Calculations on K2CrO4 [Pnma] with r2SCAN+rVV10 yield a volume of 16.0 A^3/atom. When it is measured, the volume is 16.84 Å³/atom (diffraction).
Calculations on Rb12O5F2 [C2/m] with r²SCAN yield a net spin moment of 0.00 Bohr magnetons per atom.
Calculations on Ga2 Mn1(1-11) [P-1] with r²SCAN yield a surface energy γ of 0.82 J/m².
Calculations on the (10-11) surface of Ag3Sb4Te8 [R-3m] with r2SCAN+rVV10 yield a surface energy γ of 0.42 J/m².
With r²SCAN, we obtain for B2 Co2 Nd1 [I4/mmm] a minimum site-exchange energy of two unlike atoms of 3.74 eV.
Calculations on CaPtO3 [Cmcm] with G₀W₀@r2SCAN yield a calculated difference between the direct and fundamental G0W0 band gaps without excitonic effects of 0.15 eV.
Calculations on As16 Bi1 Sn8 Zn7(102) [I-4] with r²SCAN yield a surface energy γ of 0.53 J/m².
Calculations on Mn3 Nd1 O12 V4(310) [Im-3] with r²SCAN yield a surface energy γ of 1.43 J/m².
Calculations on Ag1 O1 [P21/c] with HSE06 yield a net spin moment of 0.00 Bohr magnetons per atom.
With r²SCAN, we obtain for pyrochlore Pr2Zr2O7(110) a surface energy γ of 1.40 J/m².
Calculations on Fe1 Hf3 N1(130) [Cmcm] with r²SCAN (remark: on (130), nearest to Hf) yield a dissociation barrier of adsorbed H2O (r2SCAN) of 0.16 eV and an ETS for H2O dissociation in r2SCAN of -0.696 eV.
With r2SCAN+rVV10, we obtain for Ba2 Bi1 In1 Se5(010) [Cmc21] a surface energy γ of 0.55 J/m².
With GGA-PBEsol, we obtain for Ti8GeSi7 [P-1] (compare: mixture) a V0 (PBEsol) of 14.64 A^3/atom and an energy of formation ΔEf (GGA-PBEsol) of -0.823 eV/atom.
Calculations on the (001) surface of Mg7Pd2Ga2 [C2/m] with RPBE (remark: relaxed again into space group P-3m1) yield a hydrogen adsorption energy calculated with the RPBE functional of -0.01 eV.
With r²SCAN, we obtain for Mg2 Sc2 Zr1 [I4/mmm] a B0 of 56 GPa.
Calculations on Pd_Al in Al1 Ca3 Na3 P4 [P63mc] with r2SCAN, against HSE06's band edges yield a position of the defect's donor level below E_CBM of 1.47 eV, an acceptor ionization energy ΔEA from the valence band edge of 0.97 eV and a distance of the deepest charge transition level from the closer band edge of 0.94 eV.
Calculations on Mg1 O10 V5 [P1] with r2SCAN+U+rVV10 yield a maximum local magnetic moment of 1.45 Bohr magnetons, a magnetic polarization J of 0.47 T and an energy by which FM order is favored over the best competing order of 3 meV per magnetic atom.
Calculations on Ca1 Hf4 N6 [C2/m] with HSE06 yield a calculated smallest direct gap of 2.15 eV and a calculated band gap in the presence of spin-orbit coupling of 1.72 eV.
With r²SCAN, we obtain for Ag5 Pd6 Sb1 [Immm] a net spin moment of 0.00 Bohr magnetons per atom.
With HSE06 (on a learned potential's structures, which DFT didn't relax again where its forces were small, with any size correction from that potential's own relaxations, and in HSE06's lattice), we obtain for Lu2 Mn1 O6 Ti1 [P21/c] (remark: here with no correction for the supercell's size) a V_O diffusion barrier E_mig for transport in all three directions at the HSE06 level of 1.05 eV.
With r²SCAN, we obtain for Ca1 Ge2 Ni2 [I4/mmm] a crystal elongation from the Wulff construction of 1, a particle flatness (Wulff model) of 1.32, a mean surface energy of the equilibrium morphology of 1.14 J/m², a formation energy at a particle size of 5 nm of -0.407 eV/atom and a sphericity of the Wulff shape of 0.92.
Calculations on O19 Sr4 Ta6(100) [I23] with HSE06, as a correction to r2SCAN+rVV10 (remark: about 0.6 eV less on a face of like energy) yield an ionization energy (HSE06) of 8.00 eV and an EA (HSE06) of 4.20 eV.
With r2SCAN+U+rVV10, we obtain for Ni4TiGeO8 [F-43m] a maximum local magnetic moment of 1.69 Bohr magnetons, a magnetic polarization J of 0.00 T and an energy by which FM order is favored over the best competing order of -2 meV per magnetic atom.
With r²SCAN, we obtain for Al2 Gd3 Pd6(110) [Im-3m] a surface energy γ of 1.37 J/m².